First-principles data

crystal, space group, expt., theory, remark, result
KRb₃I₄Br₂Cl₂, "P1, No. 1", -, r2SCAN, -, shear modulus (VRH average) 3.88 GPa; E_Hill 10.35 GPa; frequency of the highest optical mode at Γ in the computed cell 184.2 cm-1; Rb₂I₂BrCl–K₂I₂BrCl mixing energy (Cm endmembers as reference) 5.097 meV/atom; Hill-averaged Poisson ratio 0.332; longitudinal sound velocity vl (polycrystalline) 2.153 km/s
NbRh₅, "Cmmm, No. 65", -, HISS, -, volume 13.9 Å^3/atom
K₂TlCl₃, "Immm, No. 71", -, MACE-MPA-0 (machine-learned potential), -, heat of formation -1.75 eV atom⁻¹
In6P5As, Pmm2, -, r2SCAN, without LO-TO splitting, top zone-centre optical mode 337 cm-1
Ag₂MgGeS₂Te₂, "Fmm2, No. 42", -, LDA, -, density of states within about 0.2 eV of the Fermi energy 0.076 states/eV per atom
MoFe2Al, Fm-3m, -, r2SCAN, not the ground state; doubtful, magnetic moment 0.84 Bohr magnetons per atom
tetragonal LaVO4, I41/amd, LaVO4 (P21/c): volume 13.91 Å³/atom (diffraction), TM, -, volume 15.2 Å^3/atom
W₇Ag, "C2/m, No. 12", -, PBEsol, -, volume 15.8 Å^3/atom